compound, space group, system, functional, remark, result, experiment
rhombohedral ordered Rb0.5Li0.5Br, "R-3m, rhombohedral", -, BEEF-vdW, -, E_form -1.75 eV atom⁻¹, -
orthorhombic AgNi5, "Cmmm, orthorhombic", -, PET-OMat-S (machine-learned potential), without LO-TO splitting, maximum zone-center phonon frequency (no LO-TO splitting) 266 cm⁻¹, -
triclinic Ta2BiInO8, "P-1, triclinic", under biaxial strain of +0.8% in the (001) plane, r2SCAN, without LO-TO splitting, maximum zone-center phonon frequency (no LO-TO splitting) 874 cm⁻¹, -
ZrGaZn2, I4/mmm, -, PBEsol, -, ρ 7.341 g/cm³; average distance from each atom to its closest neighbor 2.800 Å; a 3.960 Å; unit-cell parameter c 8.415 Å; Zn-site bond length averaged over the 12 nearest neighbours 2.859 Å, -
Cu2MnSiSe4, I-42m, "+1.6% biaxial strain in the (001) plane, other dimensions held", r2SCAN+rVV10, -, magnetic moment 0.62 μB per atom, -
tetragonal CuMoBa2N, "P4/mmm, tetragonal", -, HSEsol, doubtful, lowest Γ-point phonon frequency excluding acoustic modes (imaginary reported as negative) 16.21 cm⁻¹, -
hexagonal TiSe (titanium(II) selenide), "P-6m2, hexagonal", -, r2SCAN, -, mean density of states in a window of roughly ±0.2 eV centred on EF 0.197 states/eV per atom; average Fermi velocity 2.376 10⁵ m/s, -
SrIrZn, P-6m2, -, PET-OMat-S (machine-learned potential), -, volume 23.5 Å³ per atom, -
TiSi, P21/m, -, HSE06, -, mean density of states in a window of roughly ±0.4 eV centred on EF 0.321 states/eV per atom, -
tetragonal SrRuO3 (monostrontium ruthenate), "I4/mcm, tetragonal", under biaxial strain of +0.5% in the (110) plane, r2SCAN, -, magnetic moment 0.40 μB per atom, "unstrained SrRuO3 (GdFeO3-type orthorhombic perovskite, Pnma): saturation moment per atom 0.32 μB (approximate)"
CaRu2GeAs, I4mm, +0.5% biaxial strain in the (100) plane, PBEsol, -, "mean density of states in a window of roughly ±0.2 eV centred on EF 0.554 states/eV per atom; E(ε) − E(0) 0.560 meV per atom; average in-plane normal stress (+ tensile, − compressive) 1.003 GPa", -
monoclinic AlIn3N2SbP, "Cm, monoclinic", -, r2SCAN, -, mean density of states in a window of roughly ±0.4 eV centred on EF 0.083 states/eV per atom; shear modulus (VRH average) 32.84 GPa; E_VRH 87.00 GPa; highest Gamma-point phonon wavenumber of the calculated cell 660.9 cm⁻¹; Hill-averaged Poisson ratio 0.325; polycrystalline P-wave velocity 4.782 km/s, -
TaNi, P4/nmm, -, PBEsol, -, E_form -0.26 eV atom⁻¹, -
Ti3C2Sn MAX phase, "P6_3/mmc, hexagonal", -, PBEsol, -, E_form -0.89 eV atom⁻¹, -
orthorhombic HgSO4 (mercury(II) sulfate), "Pmn2_1, orthorhombic", -, HSE06, -, volume 13.2 Å³ per atom, volume 12.65 Å³/atom (diffraction)
orthorhombic BeCaBaSb2, "Cmc2_1, orthorhombic", -, HSE06, -, volume 29.9 Å³ per atom, -